DFT results

formula  space group  system  observed  method  remark  result
orthorhombic Pb3HfNb2O9  Cmmm  biaxially strained by -3% in the (001) plane  -  GGA-PBEsol  -  density of states within about 0.4 eV of the Fermi energy 0.300 states/eV per atom; strain energy 33.61 meV/atom; mean biaxial stress (tension positive) -14.03 GPa
2H-CuInO2  -  -  -  GGA-PBE  -  softest optical mode frequency at q = 0 (negative if unstable) 37.95 cm⁻¹
orthorhombic Mo2RhPt  Pmm2  biaxially strained by -1.6% in the (100) plane  -  MACE-MPA-0 (machine-learned potential)  -  strain energy 9.958 meV/atom; mean biaxial stress (tension positive) -6.615 GPa
Si3Ge2Sn  P3m1  -0.5% biaxial strain in the (0001) plane  -  LDA  -  softest optical mode frequency at q = 0 (negative if unstable) 59.17 cm⁻¹
Cu5Ge2  R-3m  -  -  GGA-PBEsol  -  lattice constant a 4.052 Å; c-axis length 19.71 Å; crystal density 8.232 g/cm^3; mean nearest-neighbor separation 2.435 Å
monoclinic CdZnCl4  C2/m  -  -  PBE+D3(BJ)  -  B0 22 GPa
orthorhombic In2TeS  Fmmm  biaxially strained by -1% in the (100) plane  -  GGA-PBE  -  strain energy 0.809 meV/atom; mean biaxial stress (tension positive) -0.403 GPa
cubic CsTlCl3  Fm-3m  biaxially strained by -1% in the (001) plane  -  GGA-PBEsol  -  average electron effective mass 0.24 mₑ
tetragonal La6MgInC2  P4/mmm  -  -  SevenNet-0 (machine-learned potential)  -  c44 15.62 GPa
triclinic SiGeO4  P1  pressurized to 4 GPa  -  SCAN  -  average electron effective mass 0.54 mₑ
Al2O3  R-3  -1.5% biaxial strain in the (0001) plane  -  GGA-PBE  -  strain perpendicular to the (0001) plane 0.630 %
orthorhombic ZrSnO4  Cmmm  lattice parameters set to GeSnO4 values  -  GGA-PBEsol  without LO-TO splitting  highest Γ-point phonon frequency 937 cm⁻¹
otavite (CdCO3)  -  -  volume = 11.39 Å³/atom (diffraction)  r²SCAN  -  volume 11.5 Å3/atom
SnZnO2  Cmc21  -  -  GW (G0W0 from PBE)  -  theoretical smallest valence-to-conduction band gap at the same k-point 1.953 eV
hexagonal Pd4GeSi  P-6m2  -  -  PET-OMat-S (machine-learned potential)  without LO-TO splitting  highest Γ-point phonon frequency 288 cm⁻¹
monoclinic Li3Co2NiO6  C2/m  biaxially strained by +1.6% in the (001) plane  -  GGA-PBEsol  -  maximum first-shell bond length around lithium 2.292 Å; strain perpendicular to the (001) plane -1.266 %
Ca2BiTaO6  I4/m  -  -  LDA  -  average electron effective mass 0.63 mₑ
hexagonal Co2PBr  P-6m2  (0001) biaxial strain, ε∥ = -1.5%, ε⊥ = 0  -  r²SCAN  -  theoretical band-gap energy 0.00 eV
monoclinic Sn2SSe3  C2/m  -  -  r²SCAN+rVV10  doubtful  average electron effective mass 0.29 mₑ
ScInAl2As4  P3m1  +0.75% biaxial strain in the (0001) plane  -  LDA  -  volume 25.1 Å3/atom
tetragonal KLiH2S2  P-4m2  pressurized to 4 GPa  -  GGA-PBEsol  -  lattice constant a 5.224 Å; c-axis length 3.490 Å; crystal density 1.956 g/cm^3; mean nearest-neighbor separation 1.834 Å; shortest K–neighbor distance in the first coordination shell 2.787 Å; maximum first-shell bond length around potassium 2.859 Å
rhombohedral PbGe2C  R3m  biaxially strained by -1.6% in the (11-20) plane  -  LDA  -  volume 18.9 Å3/atom
GaSb  -  -  bulk modulus = 57 GPa  GGA-PBEsol  -  B0 51 GPa
trigonal Ti2W2AlC3  P3m1  uniaxial [0001] strain of +1%  -  r²SCAN  -  avg. transverse strain εT -0.207 %
orthorhombic Ti2Ta2Ru5Al  Amm2  +2% axial strain along [001] at fixed cross-section  -  GGA-PBEsol  -  strain energy 6.524 meV/atom; tension-positive uniaxial stress 7.452 GPa
Pd  -  biaxially strained by -1% in the (001) plane  -  MEAM (force field)  -  strain energy 1.426 meV/atom; mean biaxial stress (tension positive) -1.600 GPa
hexagonal Fe2Si  P63/mmc  -  Fe2Si (phase not stated): formation enthalpy = -77.9 kJ/mol  PET-OMat-S (machine-learned potential)  -  ΔEf -0.27 eV per atom
YAl3B2N6  P3m1  -  -  PET-MAD-S 1.6 (machine-learned potential)  doubtful: it relaxed to a cell whose proportions differ from the given one's by over 8%  ΔEf -0.58 eV per atom
monoclinic Sc4YN5  C2/m  -  -  r²SCAN  -  volume 12.1 Å3/atom
orthorhombic HfSnO4  Cmmm  uniaxial [001] strain of -2.4%  -  PET-MAD-S 1.6+D3(BJ) (machine-learned potential)  without LO-TO splitting  highest Γ-point phonon frequency 792 cm⁻¹
PdZnP4  Pc  -3% uniaxial strain along [001]  -  PET-MAD-S 1.6 (machine-learned potential)  -  volume 16.8 Å3/atom
orthorhombic HfTiGe2  Cmmm  -  -  GGA-PBE  -  maximum first-shell bond length around hafnium 3.137 Å